Calculated properties

Calculations on HgAs₂ in P4₁2₁2 with DFT-HSE06 yield a theoretical minimum vertical gap between the valence and conduction bands of 0.70 eV, a theoretical band-gap energy (incl. SOC) of 0.68 eV, a theoretical density of 7.08 g/cm³ and an energy above the convex hull of competing phases of 2 meV atom⁻¹.

With r2SCAN+U+rVV10, we obtain for Ge₃MoO₆ in P1̄ a theoretical minimum vertical gap between the valence and conduction bands of 2.96 eV.

With DFT-r2SCAN, we obtain for InAl₃O₆ in R3 a theoretical minimum vertical gap between the valence and conduction bands of 4.57 eV.

With DFT-r2SCAN, we obtain for GaZr₃N₅ in P6₃/mmc a theoretical minimum vertical gap between the valence and conduction bands of 1.32 eV.

Calculations on MgHgO₂ in R3̄m with r2SCAN+rVV10 yield a theoretical minimum vertical gap between the valence and conduction bands of 2.79 eV.

With DFT-r2SCAN, we obtain for cubic CaZrF₆ a theoretical minimum vertical gap between the valence and conduction bands of 7.70 eV.

With r2SCAN+U, we obtain for Mn2SnO6 in P42/mnm a theoretical minimum vertical gap between the valence and conduction bands of 1.12 eV.

With DFT-HSE06, we obtain for Li₅BO₄ in Pbca a theoretical minimum vertical gap between the valence and conduction bands of 7.55 eV.

Calculations on Ge₃N₄ in Cm with DFT-HSE06 yield a theoretical minimum vertical gap between the valence and conduction bands of 1.90 eV and a theoretical band-gap energy (incl. SOC) of 1.49 eV.

With r2SCAN+rVV10, we obtain for SO in C2221 a theoretical minimum vertical gap between the valence and conduction bands of 2.85 eV.

With DFT-HSE06, we obtain for α-TeO2 in P41212 a theoretical minimum vertical gap between the valence and conduction bands of 4.26 eV. In the lab, TeO2 (P41212) shows a smallest direct gap of 3.79 eV (alpha-TeO2 (paratellurite), powder, diffuse reflectance spectroscopy).

With DFT-HSE06, we obtain for TiO₂ in Pnma a theoretical minimum vertical gap between the valence and conduction bands of 4.96 eV. When TiO2 (anatase, I41/amd) is measured, the smallest direct gap is 3.5 eV.

Calculations on Cu₂HfO₃ in P1̄ with DFT-r2SCAN yield a theoretical minimum vertical gap between the valence and conduction bands of 0.60 eV.

With DFT-HSE06, we obtain for Tl₃In₂O₅(OH)₅ in Pmn2₁ a theoretical minimum vertical gap between the valence and conduction bands of 1.93 eV and a theoretical band-gap energy (incl. SOC) of 1.91 eV.

With r2SCAN+U, we obtain for TaMo₂O₆ in P4̄2₁m a theoretical minimum vertical gap between the valence and conduction bands of 0.08 eV.

Calculations on BeH(BH₄) in C222₁ with DFT-HSE06 yield a theoretical minimum vertical gap between the valence and conduction bands of 6.04 eV.